Simulation summary

According to r2SCAN, half-Heusler YNiBi (F-43m) (at 8 GPa) has an average electron effective mass of 0.68 m_e.

At the PET-OMat-S (machine-learned potential) level, C15 NbCr2 (Fd-3m) (+1.6% uniaxial strain along [001]) shows a lowest zone-centre optic mode frequency (negative when imaginary) of 185.5 1/cm.

At the HSE06 level, the sodium mercury tin chloride Na2HgSnCl6 (R3, rhombohedral) shows a calculated band gap of 2.58 eV.

At the r2SCAN level, sodium metastannate (C2/c, monoclinic) shows a lowest zone-centre optic mode frequency (negative when imaginary) of 112.9 1/cm, a mean electronic dielectric constant ε∞ of 2.893 and a directionally averaged long-wavelength refractive index of 1.701.

At the GW (G₀W₀@HSE06) level, Ga3AlP2Sb2 (Cmm2, orthorhombic) (+3% uniaxial strain along [001]) shows a calculated band gap of 1.03 eV.

At the BEEF-vdW level, the Ba-Rh-Zn compound BaRhZn2 (R-3m, rhombohedral) (remark: doubtful) shows an average electron speed at the Fermi level of 3.995 10⁵ m/s.

According to PBEsol, the Sc-Ti-Re compound ScTiRe4 (F-43m, cubic) (on the lattice of ScTiMn4) has a lowest zone-centre optic mode frequency (negative when imaginary) of 98.80 1/cm.

According to GW (G₀W₀@HSE06), B2AsSb (R3m, rhombohedral) has a calculated band gap of 1.35 eV.

According to PBEsol, Cd2Sn2AsBiSb2 (C2, monoclinic) has an average volume per atom of 33.2 Å³/atom.

According to r2SCAN, hexagonal diamond elemental silicon (-3% biaxial strain in the (10-10) plane) has a lowest zone-centre optic mode frequency (negative when imaginary) of 90.39 1/cm, a direction-averaged lattice contribution to the thermal conductivity at 300 K of 129.1 W/mK, a 300 K lattice thermal conductivity (LTC) transverse to the c axis of 136.0 W/mK, a κph ∥ c at 300 K of 115.1 W/mK and an average lattice thermal conductivity of the isotopically pure crystal at 300 K of 136.0 W/mK. Measurements on unstrained Si (Fd-3m) find a thermal conductivity of 150 W/(m K) (bulk) and a thermal conductivity of 146 W/(m K) (295 K, time-domain thermoreflectance).

According to PBEsol, B11 TiAu (P4/nmm, tetragonal) has a bulk modulus B of 162 GPa.

According to PBEsol, Mg3Cu3S4Te2 (P3m1, trigonal) (remark: without LO-TO splitting) has a top zone-centre optical mode of 400 1/cm.